Calculated properties

compound & symmetry & system & method & remark & result & measured \\
\hline
ordered In$_{0.75}$Ga$_{0.25}$Se$_{0.5}$S$_{0.5}$ & No. 156 & As at the S position (site 2 of 2), sublattice concentration 1/8 & PBE+D3(BJ) & - & lattice constant a 3.925 Å; lattice constant c 15.90 Å; mean distance from the doped site to its 3 nearest neighbours 2.589 Å; change in volume per atom -0.079 % & - \\
tetragonal perovskite BaTiO$_{3}$ & - & - & PBEsol & - & lattice constant a 3.955 Å; lattice constant c 4.044 Å; density 6.120 g/cm³; mean distance to the nearest neighbour 2.084 Å; mean distance from Ba to its 12 nearest neighbours 2.819 Å & a = 3.995, c = 4.034 Å (tetragonal, phase stable 278-393 K), density = 6.02 g/cm³ (perovskite) \\
Fe1 Mn1 Ni5 Pt1 & No. 123 & Li at the Ni position (next to 4 Mn and 8 Ni), doped with 10% lithium & PBEsol & - & lattice constant a 3.608 Å; lattice constant c 7.052 Å; mean distance from the doped site to its 12 nearest neighbours 2.525 Å; change in volume per atom 0.436 % & - \\
Ag2CeYSe4 & C2/m & - & PBEsol & - & lattice constant a 12.54 Å; lattice constant b 4.198 Å; lattice constant c 7.259 Å; density 6.731 g/cm³; mean distance to the nearest neighbour 2.809 Å; β of the conventional cell 100.9 ° & - \\
ordered FeS$_{0.5}$Te$_{0.25}$Se$_{0.25}$ & - & two-dimensional structure & PBEsol & doubtful & lattice constant a 3.632 Å; mean distance to the nearest neighbour 2.200 Å; height between the outermost atoms 2.776 Å; mean distance from Se to its 4 nearest neighbours 2.290 Å; mean distance from Te to its 4 nearest neighbours 2.457 Å & - \\
orthorhombic ZnSiN2 & Pna21 & Bi substituting for Si, 1 in 8 & PBE & - & lattice constant a 5.409 Å; lattice constant b 6.378 Å; lattice constant c 5.159 Å; mean distance from the doped site to its 4 nearest neighbours 2.187 Å; change in volume per atom 5.438 % & - \\
ordered Hf$_{0.75}$Zr$_{0.25}$N & No. 139 & C at the N position (next to 5 Hf and 1 Zr), doped with 6.25% carbon & PBE & - & lattice constant a 4.555 Å; lattice constant c 9.129 Å; mean distance from the doped site to its 6 nearest neighbours 2.259 Å; change in volume per atom 0.502 % & - \\
MoCSi & I4mm & Al substituting for C, 1 in 9 & r²SCAN & - & lattice constant a 2.983 Å; lattice constant c 8.679 Å; mean distance from the doped site to its 4 nearest neighbours 2.563 Å; change in volume per atom 2.553 % & - \\
Al1 N3 Sc2 & - & film with its surfaces parallel to the (001) planes, ~13 Å thick & PBE & - & lattice constant a 3.126 Å; mean distance to the nearest neighbour 2.075 Å; height between the outermost atoms 10.70 Å & - \\
fluorite-type PtGa$_{2}$ & - & Co at the Pt position, sublattice concentration 1/8 & r²SCAN & - & lattice constant a 5.893 Å; mean distance from the doped site to its 8 nearest neighbours 2.419 Å; change in volume per atom -2.038 % & - \\
wurtzite AlAs & - & - & PBE & - & lattice constant a 4.047 Å; lattice constant c 6.652 Å & - \\
ordered Ga$_{0.25}$In$_{0.75}$N & No. 156 & C at the N position (site 3 of 4), doped with 6.25% carbon & PBEsol & - & lattice constant a 3.438 Å; lattice constant c 11.29 Å; mean distance from the doped site to its 4 nearest neighbours 2.145 Å; change in volume per atom 0.391 % & - \\
ordered CuCl$_{0.75}$Br$_{0.25}$ & No. 156 & Mg at the Cu position (site 2 of 4), doped with 6.25% magnesium & PBEsol & - & lattice constant a 3.808 Å; lattice constant c 12.74 Å; mean distance from the doped site to its 4 nearest neighbours 2.506 Å; change in volume per atom 2.387 % & - \\
ordered Hf$_{0.5}$Ti$_{0.5}$N & No. 10 & - & PBE & - & lattice constant a 4.407 Å; lattice constant b 4.413 Å; lattice constant c 6.991 Å & - \\
ordered In$_{0.4}$Al$_{0.6}$As & No. 44 & - & PBEsol & - & lattice constant a 4.129 Å; lattice constant b 20.63 Å; lattice constant c 5.833 Å; density 4.579 g/cm³; mean distance to the nearest neighbour 2.491 Å; shortest distance between two atoms 2.457 Å & - \\
ordered Mg$_{0.75}$Zn$_{0.25}$O & No. 65 & Li at the Mg position (site 1 of 2), sublattice concentration 1/18 & PBEsol & - & lattice constant a 5.977 Å; lattice constant b 8.396 Å; lattice constant c 2.996 Å; mean distance from the doped site to its 6 nearest neighbours 2.162 Å; change in volume per atom -0.463 % & - \\
Cd1 P2 & No. 98 & Al at the Cd position, sublattice concentration 1/8 & PBEsol & - & lattice constant a 7.583 Å; lattice constant c 4.478 Å; mean distance from the doped site to its 4 nearest neighbours 2.475 Å; change in volume per atom -1.365 % & - \\
Cr1 N3 Sr3 & No. 176 & - & r²SCAN & - & lattice constant a 7.788 Å; lattice constant c 5.227 Å & a = 7.724, c = 5.249 Å (single crystal, single-crystal X-ray diffraction) \\
Cl1 Cs1 & No. 221 & - & LDA & - & lattice constant a 3.968 Å; density 4.476 g/cm³; mean distance to the nearest neighbour 3.436 Å; mean distance from Cs to its 8 nearest neighbours 3.436 Å & a = 4.11 Å (Cl1 Cs1 type), density = 3.988 g/cm³ (Cl1 Cs1 type) \\
ordered CdSe$_{0.5}$Te$_{0.5}$ & No. 156 & Sb at the Te position, sublattice concentration 1/9 & PBEsol & - & lattice constant a 4.427 Å; lattice constant c 7.326 Å; mean distance from the doped site to its 4 nearest neighbours 2.731 Å; change in volume per atom -0.264 % & - \\
Cd1 Se3 Zn2 & No. 156 & Cl at the Se position (next to 3 Cd and 1 Zn), sublattice concentration 1/12 & LDA & - & lattice constant a 4.029 Å; lattice constant c 10.11 Å; mean distance from the doped site to its 4 nearest neighbours 2.616 Å; change in volume per atom 0.867 % & - \\
6H-ZnS & - & - & PBE & - & lattice constant a 3.849 Å; lattice constant c 18.88 Å & a = 3.821, c = 18.73 Å (6H) \\
Ni2 Si2 Y1 & No. 139 & - & PBEsol & - & lattice constant a 3.926 Å; lattice constant c 9.443 Å; density 5.989 g/cm³; mean distance to the nearest neighbour 2.428 Å; shortest distance between two atoms 2.278 Å & a = 3.959, c = 9.55 Å (diffraction) \\
wurtzite ZnSe & - & N at the Se position, sublattice concentration 1/18 & PBEsol & - & lattice constant a 3.925 Å; lattice constant c 6.487 Å; mean distance from the doped site to its 4 nearest neighbours 1.954 Å; change in volume per atom -3.669 % & - \\
Pd1 Ti2 Zn1 & No. 123 & biaxially strained by +2% in the (001) plane & PBEsol & - & lattice constant a 3.263 Å; lattice constant c 5.717 Å & - \\
Cu1 Mg1 O2 & No. 11 & In at the Cu position (site 2 of 2), sublattice concentration 1/8 & r²SCAN & - & lattice constant a 7.456 Å; lattice constant b 2.896 Å; lattice constant c 7.470 Å; mean distance from the doped site to its 4 nearest neighbours 2.126 Å; change in volume per atom 0.810 % & - \\
orthorhombic SrSnO3 & Pnma & - & PBE & - & lattice constant a 5.800 Å; lattice constant b 8.172 Å; lattice constant c 5.774 Å; density 6.174 g/cm³; mean distance to the nearest neighbour 2.175 Å; shortest distance between two atoms 2.087 Å & a = 4.033 Å (perovskite, on the paper's own axes), density = 6.434 g/cm³ (perovskite, from unit-cell volume) \\
Al1 In3 N6 Sc2 & - & film with its surfaces parallel to the (010) planes, thickness ≈ 10 Å, indices referred to the ordered cell & PBEsol & - & lattice constant a 5.490 Å; lattice constant b 5.549 Å; mean distance to the nearest neighbour 2.120 Å; height between the outermost atoms 7.908 Å & - \\
Hg1 Pb1 S2 & No. 160 & - & r²SCAN & - & lattice constant a 4.104 Å; lattice constant c 22.60 Å & - \\
Ag1 In1 Sn1 & No. 38 & - & PBEsol & - & lattice constant a 3.002 Å; lattice constant b 3.472 Å; lattice constant c 12.91 Å; density 8.426 g/cm³; mean distance to the nearest neighbour 2.981 Å; shortest distance between two atoms 2.971 Å & - \\
Fe & Fm-3m & - & PBEsol & doubtful & lattice constant a 3.403 Å; density 9.413 g/cm³; mean distance to the nearest neighbour 2.406 Å; shortest distance between two atoms 2.406 Å & a = 3.591 Å (diffraction); Fe (α, Im-3m): density = 7.87 g/cm³ \\
ordered Si$_{0.5}$Ge$_{0.5}$ & No. 156 & - & PBEsol & - & lattice constant a 3.912 Å; lattice constant c 19.40 Å & - \\